[MACE-MPA-0 (machine-learned potential)] HfTa2C3 (P-3m1), (10-10) surface, 11.1 Å film: surface energy σ = 3.39 J m-2
[GGA-PBEsol] rock-salt YAs, (001) surface plane, 14.6 Å thick: surface energy σ = 0.77 J m-2
[HSE06@PBE] Y2OTe2 (P-6m2), (11-20) surface, 4.0 Å film: CBM depth below vacuum = 2.99 eV
[PET-OMat-S (machine-learned potential)] Pt: atomic volume = 15.6 Å³ per atom; vs observed: volume 15.08 Å³/atom (diffraction)
[r²SCAN] LiGaSi (F-43m): atomic volume = 16.8 Å³ per atom; vs observed: volume 18.83 Å³/atom (diffraction)
[AM05] CdBiO2Br (P21/m), neutral Cd vacancy, 30-atom cell, from the pure elements (remark: doubtful: it includes the strain energy of another functional's geometry): energy of formation = 5.28 eV
[PET-MAD-S 1.6 (machine-learned potential)] ordered Ba0.25Sr0.75 (#225): incompressibility = 11 GPa
[r²SCAN+D3(BJ)-ATM] ordered In0.5Al0.5Sb0.5As0.5 (#156), (11-20) surface plane, 10.9 Å thick: calculated E_g = 1.25 eV
[GGA-PBEsol] kieserite-type MgH2SeO5, In_Mg center, 1 in every 4 substituted: lattice parameter along the a axis = 6.936 Å, b-axis length = 8.313 Å, length of lattice vector c = 7.769 Å, average nearest-neighbor distance at the 6-coordinate dopant site = 2.225 Å, atomic volume change ΔΩ/Ω_0 = 4.119 %
[r²SCAN] C40 MoSi2, substitutional vanadium on the Mo site, 11.1% V doping: lattice parameter along the a axis = 4.587 Å, length of lattice vector c = 6.534 Å, average nearest-neighbor distance at the 10-coordinate dopant site = 2.581 Å, atomic volume change ΔΩ/Ω_0 = -0.671 %
[GGA-PBE] AgSe (#15), (010) surface plane, 6.2 Å thick: density of states at the Fermi level = 0.909 states/eV per atom
[LDA] CsI3 (#62), (001) surface plane, 10.1 Å thick: CBM depth below vacuum = 4.22 eV
[WC] MnP-type NiSi (#62), (100) surface plane, 5.1 Å thick: DOS near E_F (about ±0.2 eV) = 0.735 states/eV per atom
[r²SCAN] Al3Cu2 (#139), (101) surface plane, 5.4 Å thick: DOS near E_F (about ±0.2 eV) = 0.452 states/eV per atom
[PET-OMAD-S (machine-learned potential)] Al2La2I (#194), (11-20) surface plane, 6.5 Å thick: surface energy σ = 0.77 J m-2
[GGA-PBEsol] MgSiAs2 (#156), (11-20) surface plane, 10.1 Å thick: ⟨d_NN⟩ = 2.364 Å, slab thickness between the outermost nuclei = 9.137 Å, separation of the closest pair of atoms = 2.230 Å
[RPBE] ordered Si2.5Sn0.5C2 (#1): DOS near E_F (about ±0.4 eV) = 0.089 states/eV per atom
[PBE+rVV10L] AlNi (#166), Co_Ni center, 1 in every 16 substituted (remark: doubtful: it includes the strain energy of another functional's geometry): ΔE_sub = 0.39 eV
[r²SCAN] ordered Sn0.5Si1.5Ge3Pb (#157), (10-10) surface plane, 12.4 Å thick: work function Φ = 4.17 eV
[GGA-PBEsol] Na2MgSn (P63/mmc), (10-10) surface, 13.0 Å film: ⟨d_NN⟩ = 3.022 Å, slab thickness between the outermost nuclei = 11.95 Å, separation of the closest pair of atoms = 2.835 Å
[MACE-MPA-0 (machine-learned potential)] ReMoS4 (#8) (remark: doubtful: it includes the strain energy of another functional's geometry): enthalpy of formation = -0.60 eV atom⁻¹
[GGA-PBE] MoHfCN (#156): DOS near E_F (about ±0.4 eV) = 0.367 states/eV per atom
[MACE-MPA-0 (machine-learned potential)] ordered Hf0.75Zr0.25O2 (#1), P_O center (site 8 of 8), 1 in every 16 substituted: ΔE_sub = 8.28 eV
[TPSS] ZrW2 (Fd-3m), neutral Zr-on-W antisite, 24-atom cell, W-rich (remark: doubtful: it includes the strain energy of another functional's geometry): energy of formation = 1.30 eV
[HSE06@PBE] α-PbO2-type GeO2 (#60), (001) surface plane, 7.2 Å thick: calculated direct gap E_g,dir = 3.822 eV; vs observed: bulk GeO2 (rutile, P42/mnm): band gap 4.68 eV (10 K, optical absorption)
[LDA (VWN)] BiSbTe3 (#160), sheet, 3L (remark: doubtful: it includes the strain energy of another functional's geometry): energy of cleavage = 0.33 J m-2
[PET-OMAD-S (machine-learned potential)] Ge9Si (R3m), neutral Ge vacancy (site 5 of 9), 40-atom cell, Si-rich: energy of formation = 2.08 eV
[HSE06+D3(BJ)] ordered NaMgSb0.5As0.5 (#51), Te_Sb center, 1 in every 4 substituted (remark: doubtful): cell spin magnetic moment = 0.001 μB, maximum atom-resolved spin moment = 0.000 μB
[PBE0@PBE] Al2NP (P-4m2): calculated E_g = 2.75 eV
[r²SCAN] ordered Mg0.4Zn0.6S (#8), neutral Va_Zn center (site 2 of 3), 30 atoms/cell: calculated widest band gap in the vicinity of the Fermi level = 2.539 eV, calculated energy gap between occupied and unoccupied states = 0.000 eV
[GGA-PBE] HgNi2Si (#123): DOS near E_F (about ±0.2 eV) = 0.355 states/eV per atom
[PW91] Sb2Te3, Bi_Te center (6-fold site) in a sheet, doped with 4.76% bismuth, biaxially strained in-plane by -0.5%: work function Φ = 4.49 eV